Simulation summary

Compound	Space group	Case	experimental value	Theory	Result
Li2FeSiO4	Amm2	-	-	PBEsol	density 3.283 g/cm³; mean distance to the nearest neighbour 1.769 Å; lattice constant a 6.178 Å; lattice constant b 6.173 Å; lattice constant c 8.584 Å; mean distance from the Fe site to its 4 nearest neighbours 1.987 Å
PdSe2	P63/mmc	under an applied pressure of 3 GPa	PdSe2 (distorted pyrite-type orthorhombic, Pbca) at ambient pressure: density = 6.77 g/cm³	PBEsol	density 7.816 g/cm³; mean distance to the nearest neighbour 2.536 Å; shortest distance from Pd to another atom 2.536 Å
In7AlP8	P-42m	-	-	r²SCAN	density 4.481 g/cm³; mean distance to the nearest neighbour 2.499 Å; lattice constant a 5.847 Å; lattice constant c 11.69 Å; mean distance from the P site to its first shell of neighbours 2.517 Å
LiHf5	P-62m	-	-	r²SCAN	density 11.64 g/cm³; mean distance to the nearest neighbour 3.067 Å; lattice constant a 5.467 Å; lattice constant c 4.954 Å; mean distance from the Li site to its 12 nearest neighbours 3.108 Å
LaAlLu2O6	Amm2	-	-	PBE	density 7.752 g/cm³; mean distance to the nearest neighbour 2.105 Å; lattice constant a 3.556 Å; lattice constant b 8.910 Å; lattice constant c 8.273 Å; mean distance from the Al site to its 7 nearest neighbours 2.387 Å
Al2CO	P-4m2	-	Al2CO (wurtzite type, P63mc): density = 3.09 g/cm³ (X-ray density, x-ray diffraction)	PBE+D3(BJ)	density 3.057 g/cm³; mean distance to the nearest neighbour 1.928 Å
LaLuO3	P3m1	-	-	PBEsol	density 8.412 g/cm³; mean distance to the nearest neighbour 2.270 Å; lattice constant a 3.748 Å; lattice constant c 5.873 Å; mean distance from the Lu site to its 4 nearest neighbours 2.183 Å
antiperovskite Ca3NBi	Pm-3m	-	a = 4.888 Å (diffraction)	PBE	density 4.795 g/cm³; mean distance to the nearest neighbour 2.662 Å; lattice constant a 4.917 Å; mean distance from the Bi site to its 12 nearest neighbours 3.477 Å
InNbO4	I-4m2	-	-	PBEsol	density 5.410 g/cm³; mean distance to the nearest neighbour 2.003 Å; lattice constant a 3.873 Å; lattice constant c 11.12 Å; mean distance from the In site to its 6 nearest neighbours 2.196 Å
AuGaTe2	R-3m	-	-	PBE	density 8.706 g/cm³; mean distance to the nearest neighbour 2.916 Å; lattice constant a 4.143 Å; lattice constant c 20.09 Å; mean distance from the Au site to its 6 nearest neighbours 2.912 Å
MnFe2Co3Ni6	Pmm2	-	-	PBEsol	density 9.066 g/cm³; mean distance to the nearest neighbour 2.451 Å; lattice constant a 3.478 Å; lattice constant b 3.509 Å; lattice constant c 10.44 Å; mean distance from the Co site to its 12 nearest neighbours 2.468 Å
Sr2TiSnO6	P4/mmm	-	-	PBEsol	density 5.766 g/cm³; mean distance to the nearest neighbour 2.124 Å; lattice constant a 3.985 Å; lattice constant c 7.939 Å; mean distance from the Sr site to its 12 nearest neighbours 2.815 Å
MnCoSn	P63/mmc	-	density = 9.17 g/cm³ (Ni2In type, 295 K, X-ray density, X-ray powder diffraction), a = 4.258, c = 5.36 Å (Ni2In type, 295 K, X-ray powder diffraction)	PBEsol	density 9.189 g/cm³; mean distance to the nearest neighbour 2.530 Å; lattice constant a 4.299 Å; lattice constant c 5.251 Å; mean distance from the Co site to its 11 nearest neighbours 2.686 Å
Nb2MnCo3	P63/mmc	-	-	r²SCAN	density 8.716 g/cm³; mean distance to the nearest neighbour 2.493 Å; lattice constant a 4.876 Å; lattice constant c 7.727 Å; mean distance from the Mn site to its 6 nearest neighbours 2.410 Å
K2RbScCl6	Fm-3m	-	-	r²SCAN	density 2.082 g/cm³; mean distance to the nearest neighbour 2.822 Å; lattice constant a 11.04 Å; mean distance from the Sc site to its 6 nearest neighbours 2.479 Å
HgBiAlTe4	I-4	-	-	PBEsol	density 6.560 g/cm³; mean distance to the nearest neighbour 2.730 Å; lattice constant a 6.200 Å; lattice constant c 12.47 Å; mean distance from the Bi site to its 4 nearest neighbours 3.033 Å